According to DFT (PBEsol), tetragonal MgHg₂Te₃ in I4̄m2, #119 has a volume of 34.2 Å³ per atom.

At the DFT (PBE) level, monoclinic ordered Sb₂Se₀.₅STe₁.₅ in Cm, #8 shows a volume of 31.0 Å³ per atom.

According to DFT (PBEsol), monoclinic NaHS in P2₁/m, #11 has a volume of 16.4 Å³ per atom.

At the PET-MAD-S 1.6 (machine-learned potential) level, Hf4WC5 in Immm shows a volume of 11.9 Å³ per atom.

According to SevenNet-0+D3(BJ) (machine-learned potential), demicheleite-(Cl) (BiSCl) in Pnma has a volume of 25.2 Å³ per atom. Experimentally, BiSCl (Pnma) has a volume of 25.79 Å³/atom (diffraction).

According to MACE-MPA-0 (machine-learned potential), monoclinic ordered GaP₀.₈As₀.₂ in Cm, #8 has a volume of 21.4 Å³ per atom.

According to DFT (PBE), triclinic ordered In₀.₅Ga₀.₅P₀.₂₅Sb₀.₅As₀.₂₅ in P1, #1 has a volume of 28.7 Å³ per atom.

According to MEAM (force field), omega-phase Ti has a volume of 17.7 Å³ per atom. As measured, Ti (P63/mmc) has a volume of 17.64 Å³/atom (diffraction).

According to DFT (PBE), cubic Fe in Fm3̄m, #225 (remark: doubtful) has a volume of 10.3 Å³ per atom. In experiments on it, the volume is 11.58 Å³/atom (diffraction).

At the PET-MAD-S 1.6 (machine-learned potential) level, NaAgAu2F8 in I422 shows a volume of 14.3 Å³ per atom.

According to PET-OMat-S (machine-learned potential), L12 Fe₃Ge has a volume of 12.0 Å³ per atom. In experiments on Fe3Ge (P63/mmc), the volume is 12.21 Å³/atom (diffraction).

According to MACE-MPA-0 (machine-learned potential), cubic ordered Si₀.₂₅Ge₀.₇₅C in Pm3̄m, #221 has a volume of 10.4 Å³ per atom.

According to DFT (PBEsol), cubic PbNbO₃ in Pm3̄m, #221 has a volume of 13.2 Å³ per atom.

At the PW91 level, cubic ordered Ba₀.₅Ca₀.₅RuO₃ in Fm3̄m, #225 shows a volume of 12.6 Å³ per atom.

According to MACE-MPA-0 (machine-learned potential), rhombohedral ordered In₀.₅Ga₀.₅P₀.₅Sb₀.₅ in R3m, #160 has a volume of 28.7 Å³ per atom.

At the DFT (LDA) level, triclinic ordered Sn₀.₂₅Si₀.₂₅Ge₀.₅O₂ in P1̄, #2 shows a volume of 9.3 Å³ per atom.

According to DFT (PBEsol), trigonal InGa₂Al₉N₁₂ in P31m, #157 has a volume of 11.0 Å³ per atom.

According to SevenNet-0+D3(BJ) (machine-learned potential), BaSr3Zr4O12 in Im-3m has a volume of 14.7 Å³ per atom.

At the DFT (PBEsol) level, rhombohedral Na₅Li₃HfO₆ in R3, #146 shows a volume of 11.8 Å³ per atom.

According to MACE-MPA-0 (machine-learned potential), tetragonal NbZrO₄ in P4̄m2, #115 has a volume of 11.3 Å³ per atom.

At the PET-OMat-S (machine-learned potential) level, In2Ga3Al3N8 in Pm shows a volume of 12.3 Å³ per atom.

According to GFN1-xTB (tight binding), orthorhombic In₃P₂As in C222₁, #20 has a volume of 27.0 Å³ per atom.

According to DFT (r2SCAN), triclinic Ag₄Zn₂Si₂S₇O in P1, #1 has a volume of 20.1 Å³ per atom.

At the SevenNet-0 (machine-learned potential) level, rhombohedral ordered Cs₁.₅Rb₀.₅LiInCl₆ in R3m, #160 shows a volume of 29.3 Å³ per atom.